Computed values

With DFT-PBEsol, we obtain for alpha-CsPbCl3 (remark: without LO-TO splitting) a top zone-centre optical mode of 137 1/cm.

Calculations on η-AuSn4 [Ccce] (uniaxial strain ∥ [001]: +1.6%) with rMS-RPBEl yield a D(E) averaged from about 0.2 eV below to about 0.2 eV above EF of 0.439 states/eV per atom.

Calculations on Ti2HfC [P63/mmc] with r²SCAN+SOC yield an average volume per atom of 15 Å^3/atom.

With PET-MAD-S 1.6 (machine-learned potential), we obtain for TiTa2Ru [Immm] a Voigt–Reuss–Hill shear modulus of 95.43 GPa, a Young's modulus E in the Hill approximation of 244.7 GPa, a Poisson's ratio (Hill) of 0.282, a vL (polycrystal) of 4.937 km s⁻¹, a shear sound speed (polycrystalline) of 2.720 km s⁻¹ and a Debye temperature from elastic constants of 354.9 K.

With PBEsol+DMFT, we obtain for AlRhPdZn [Imm2] a maximum dynamically screened moment of a d shell in the paramagnetic state of 0.045 Bohr magnetons, a max. instantaneous d moment of 1.071 Bohr magnetons and a m*/m_band of 1.058.

Calculations on Ag3Pt5 [Amm2] with DFT-PBEsol yield a lowest optical-branch frequency at the BZ center (negative for an imaginary mode) of 55.64 1/cm.

With PET-OMAD-S (machine-learned potential), we obtain for In6PAs5 [C222] (remark: without LO-TO splitting) a top zone-centre optical mode of 302 1/cm.

With SevenNet-0 (machine-learned potential), we obtain for ordered Cd0.25Hg0.25Zn0.5Se [R3m] a formation energy per atom of -0.5 eV/atom.

With PET-OMat-S (machine-learned potential), we obtain for Zn2TiSe2S2 [Fmm2] an average volume per atom of 24 Å^3/atom.

With PET-OMat-S (machine-learned potential), we obtain for Sr2AgAuO4 [C2/m] (+0.5% isotropic strain within the (100) plane) a lowest optical-branch frequency at the BZ center (negative for an imaginary mode) of 52.79 1/cm.

With LDA (VWN), we obtain for CsPb2F5 [I4/mmm] an effective mass of electrons of 0.42 m_0.

Calculations on Nb3Rh [Pm-3n] with LAK yield a formation energy per atom of -0.3 eV/atom.

In the lab, CuGaS2 (I-42d) shows a volume of 18.75 Å³/atom (diffraction). Calculations on chalcopyrite CuGaS2 [I-42d] with r²SCAN+D3(BJ)-ATM yield an average volume per atom of 18 Å^3/atom.

With SG4, we obtain for La3Al2 [Immm] a bulk elastic modulus of 49 GPa.

In the lab, Fe2NiSi (inverse Heusler, Hg2CuTi type, F-43m) shows a saturation moment per atom of 1.025 μB (SQUID magnetometry). With DFT-r2SCAN, we obtain for Fe2NiSi [Imm2] a total magnetic moment per atom of 1.3 μB/atom.

With DFT-PBEsol, we obtain for CaAuF5 [P-1] (+1% biaxial strain in the (001) plane) an average volume per atom of 18 Å^3/atom.

Calculations on CdSnZn2Te4 [I-4] (-0.75% uniaxial strain along [001]) with DFT-HSE06 yield a lowest optical-branch frequency at the BZ center (negative for an imaginary mode) of 32.15 1/cm.

Calculations on SrCaAg2Zn2Si4 [C222] with mBEEF yield a D(E) averaged from about 0.2 eV below to about 0.2 eV above EF of 0.220 states/eV per atom.

With sX-LDA, we obtain for SrAgRhH6 [F-43m] (using the CaAgRhH6 cell parameters) a calculated band gap Eg of 3.4 eV.

With DFT-r2SCAN, we obtain for LiBa2NTe [P4/mmm] a mass density of 5.081 g/cm^3, an average nearest-neighbour interatomic distance of 2.708 angstrom, a unit-cell edge length a of 5.651 angstrom, a unit cell dimension c of 4.331 angstrom and an average distance from the Ba site to its 2 nearest neighbors of 2.825 angstrom.

With DFT-PBEsol, we obtain for Al2SeS [P2/m] (remark: doubtful) a hole effective mass mh* harmonically averaged over directions of 0.771 m_0.

Calculations on Li3PS4 [I-42m] with DFT-HSE06 yield a calculated lowest direct band-gap energy E_dir of 4.044 eV.

Calculations on GeCu2O4 [Fddd] (+2% (110) biaxial strain, out-of-plane dimension fixed) with PBEsol+DMFT yield a maximum dynamically screened moment of a d shell in the paramagnetic state of 0.858 Bohr magnetons and a max. instantaneous d moment of 0.941 Bohr magnetons.

Calculations on Cd3SnS2Te2 [P3m1] (under 6 GPa) with DFT-r2SCAN (remark: without LO-TO splitting) yield a top zone-centre optical mode of 296 1/cm.